r2SCAN meta-GGA run on BaAgI5Br [P1] (remark: without LO-TO splitting) finished: maximum zone-center phonon frequency (no LO-TO splitting) = 161 cm-1
r2SCAN+D3(BJ) run on SiP [R3m], at 2 GPa (remark: doubtful: the gap is so narrow that the bands may be crossed or inverted) finished: computed energy gap = 0.07 eV; vs experiment: SiP (Cmc21) at ambient pressure: band gap 1.71 eV
HSE06 hybrid DFT run on Ag3TeSe3Br [R3m] finished: volume per atom = 29.3 Å3/atom
DFT-LDA run on RuNi2Cu [P-6m2] (remark: doubtful: it includes the strain energy of another functional's geometry) finished: ΔE_f = 0.12 eV atom⁻¹
PBEsol+SOC run on LuFeO3 [R-3c] finished: electronic density of states near the Fermi level (within about 0.4 eV) = 0.666 states/eV per atom, maximum local spin moment = 2.945 μ_B, maximum absolute local orbital moment = 0.067 μ_B; vs experiment: LuFeO3 (P63cm): ordered moment 2.84 μB (for Fe, at 6 K, by neutron diffraction, on a bulk sol-gel sample)
G0W0+BSE run on perovskite KZnF3 [Pm-3m], -1.5% biaxial strain in the (001) plane finished: binding energy E_bind of the lowest momentum-direct exciton = 1.359 eV, optical gap (lowest bright exciton) = 8.811 eV, index of refraction at 589 nm (excitons included) = 1.504; vs experiment: unstrained KZnF3 (Pm-3m): refractive index 1.53 (at 589 nm)
r2SCAN+D3(BJ)-ATM+SOC run on Pt2ZnGa2 [P-3m1] finished: volume per atom = 16.0 Å3/atom
r2SCAN meta-GGA run on Be2Hg4Se5Te [P3m1] finished: lowest ω_opt(Γ) (< 0 if imaginary) = 13.00 cm-1
r2SCAN+rVV10 run on Ti5S2Se6Te2 [P3m1], -1% biaxial strain in the (0001) plane finished: volume per atom = 22.3 Å3/atom
HSE06 hybrid DFT run on Cd2Mg2SeTe3 [P3m1], +1.5% shear strain between [1-100] and [11-20] finished: computed energy gap = 1.99 eV
DFT (PBEsol) run on Cu2HgIn2Se3S2 [Cm] finished: ΔE_f = -0.40 eV atom⁻¹
DFT (PBEsol) run on BaAu2GaGe [I-4m2], -2.25% biaxial strain in the (110) plane, other dimensions held (remark: without LO-TO splitting) finished: maximum zone-center phonon frequency (no LO-TO splitting) = 191 cm-1
DFT-LDA run on Na2LiTlI4 [Cmmm] finished: ΔE_f = -1.33 eV atom⁻¹
DFT (PBEsol) run on RbCdYCl6 [P312] finished: conduction-band effective mass = 0.70 m0
GW (G0W0 from r2SCAN) run on two-layer pseudowollastonite (calcium metasilicate) finished: computed min. direct gap = 7.470 eV
rVV10 run on ScBr2Cl [C2/m] finished: volume per atom = 29.2 Å3/atom